Calculated properties

| Compound | Space group | Case | Functional | Remark | Result | measured |
|---|---|---|---|---|---|---|
| Al5Ga3P7As | R3m | neutral Ga self-interstitial, 48-site supercell | DFT-PBEsol | doubtful | net μ_spin per cell 0.160 Bohr magnetons; maximum local spin moment 0.005 Bohr magnetons | - |
| Cr12Ir3Rh intermetallic | Fm-3 | - | DFT (r2SCAN) | doubtful: a missing or small moment may come from starting with too little spin, or none | formation energy 0.19 eV/atom | - |
| germanium | P-3m1 | substitutional Cr impurity, substitution level 1/36 | optB86b-vdW+SOC | doubtful: the moment doesn't fit the electron count, so bands are partly filled on this k-mesh | net μ_spin per cell 2.624 Bohr magnetons; maximum local spin moment 2.821 Bohr magnetons; magnitude of the largest atomic orbital magnetic moment 0.018 Bohr magnetons | - |
| FePt3Cu2 intermetallic | Cmmm | (010) face, film 17.5 angstroms in thickness | DFT-PBEsol | - | total magnetic moment per atom 0.68 μ_B/atom | - |
| AuAgPd2In2 intermetallic | Cm | - | DFT (r2SCAN) | - | c 5.745 angstrom; ρ_calc 11.79 g/cm³; mean NN distance 2.784 angstrom; average distance between Ag and its 14 nearest neighbours 3.038 angstrom | - |
| W2TaS4Se2 | - | nanosheet | DFT (r2SCAN) | - | density of states within about 0.4 eV of the Fermi energy 0.309 states/eV per atom | - |
| TaRuFeAl intermetallic | F-43m | (110) face, film 8.5 angstroms in thickness | DFT (r2SCAN) | - | maximum local spin moment 2.475 Bohr magnetons | - |
| Hf2In4Ga intermetallic | P4/mbm | - | DFT (r2SCAN) | - | cell volume per atom 22.2 Å³ per atom | - |
| AgCu3Ni2Sn2 intermetallic | R-3m | - | DFT-PBEsol | without LO-TO splitting | highest-frequency Γ mode without LO–TO splitting 217 cm⁻¹ | - |
| Sn2Pb6Se3Te5 | Amm2 | neutral Te vacancy (site 4 of 4), 32-atom cell, μi = μi(pure element) | optB86b-vdW | doubtful: it includes the strain energy of another functional's geometry | E_f 2.10 eV | - |
| KAuCdS2 (potassium gold cadmium sulfide) | P2/c | - | vdW-DF-C09 | - | formation energy -0.79 eV/atom | - |
| La2Ir3CuAl4 intermetallic | C222 | substitutional Zn impurity at the Al site (site 2 of 3), substitution level 1/12 | DFT-PBEsol | - | lattice parameter along the a axis 5.920 angstrom; b-axis lattice constant 5.931 angstrom; c 10.50 angstrom; doped-site bond distance d_avg, averaged over the 4 nearest neighbours 2.583 angstrom; relative variation of the volume per atom -0.197 % | - |
| Nb2Mn3Pt intermetallic | R-3m | - | r2SCAN+rVV10 | - | density of states within about 0.4 eV of the Fermi energy 0.943 states/eV per atom | - |
| Ba2HgS3 (barium mercury sulfide) | Pnma | substitutional Sb impurity at the S site (site 1 of 3), substitution level 1/24 | r2SCAN+rVV10 | - | net μ_spin per cell 1 Bohr magnetons; maximum local spin moment 0.359 Bohr magnetons | - |
| Cs3RbLi2Sb2 (cesium rubidium lithium antimonide) | Pm | - | vdW-DF-C09 | - | CBM effective mass 0.17 m_e | - |
| B1 hafnium nitride | - | - | BLYP | - | density of states within about 0.4 eV of the Fermi energy 0.301 states/eV per atom | - |
| Zn5S2Se3 | Cm | substitutional Cu impurity at the Zn site (site 3 of 3), substitution level 1/15 | DFT (r2SCAN) | doubtful: the moment doesn't fit the electron count, so bands are partly filled on this k-mesh | calculated largest spacing between adjacent energy levels near the Fermi level 1.742 eV; calculated gap between the highest occupied and lowest unoccupied levels 0.000 eV | ZnS0.4Se0.6 (alloy, F-43m): band gap 2.83 eV (film, optical transmittance) |
| Cu2SiS3 | - | film, in (010) orientation,, around 11 Å in thickness, indices relative to the ordered structure's axes, outermost S exchanged for Se | HSEsol | - | calculated minimum direct band gap 1.129 eV | - |
| Sc3Co2Ga intermetallic | P4/mmm | neutral Sc vacancy (13-fold site), 24-site supercell | hybrid DFT (HSE06) | doubtful | net μ_spin per cell 3.152 Bohr magnetons | - |
| Hf2RuZn intermetallic | P4/mmm | (110) face, film 13.6 angstroms in thickness | DFT (r2SCAN) | - | density of states within about 0.2 eV of the Fermi energy 0.475 states/eV per atom | - |
| Sr2FeTaO6 (strontium iron tantalum oxide) | - | film, in (010) orientation,, around 11 angstroms thick, outermost oxygen swapped out for sulfur | DFT-PBEsol | doubtful | maximum local spin moment 3.678 Bohr magnetons | - |
| Fe2ScCP | Cmcm | substitutional Zr impurity at the Sc site, substitution level 1/6 | DFT (LDA) | - | density of states within about 0.4 eV of the Fermi energy 0.570 states/eV per atom | - |
| CuZnAs (copper zinc arsenide) | P6_3mc | (11-20) face, film 8.2 angstroms in thickness | hybrid DFT (HSE06) | - | conduction band minimum below the vacuum level 4.11 eV | - |
| NiTiGe half-Heusler(110) surface | - | film 11.9 angstroms in thickness | DFT (r2SCAN) | - | mean NN distance 2.384 angstrom; film thickness t from the outermost nuclear positions 9.900 angstrom; minimum nearest-neighbour distance 2.349 angstrom | - |
| SZO | Pmc2_1 | - | DD-r2SCANH | - | 50th-percentile optical transition energy 10.96 eV | - |
| Ti5NbIr6 intermetallic | Immm | - | hybrid DFT (HSE06) | doubtful: it includes the strain energy of another functional's geometry | formation energy -1.02 eV/atom | - |
| TaNbSi3C5 | P3m1 | - | DFT (r2SCAN) | - | density of states within about 0.4 eV of the Fermi energy 0.248 states/eV per atom | - |
| Sr3TaTi2O9 (strontium tantalum titanium oxide) | P-3m1 | - | rev-vdW-DF2 | - | density of states within about 0.4 eV of the Fermi energy 0.200 states/eV per atom | - |
| Mn3Rh intermetallic | Pm-3m | (111) face, film 6.2 angstroms in thickness | DFT (r2SCAN) | doubtful | WF 4.49 eV | - |
| Ca3Sc3ZnS8 (calcium scandium zinc sulfide) | R-3m | substitutional P impurity at the S site (6-fold site), substitution level 1/16 | DFT (r2SCAN) | - | lattice parameter along the a axis 7.552 angstrom; c 19.24 angstrom; doped-site bond distance d_avg, averaged over the 6 nearest neighbours 2.680 angstrom; relative variation of the volume per atom 0.924 % | - |
| zinc-blende magnesium selenide | F-43m | substitutional Ni impurity at the Mg site, substitution level 1/27 | DFT-PBEsol | - | calculated largest spacing between adjacent energy levels near the Fermi level 1.300 eV; calculated gap between the highest occupied and lowest unoccupied levels 0.000 eV | undoped MgSe (zinc blende, F-43m): band gap 4.05 eV (300 K) |
| Au2RbAsS4 | I222 | - | GAM | - | formation energy -0.36 eV/atom | - |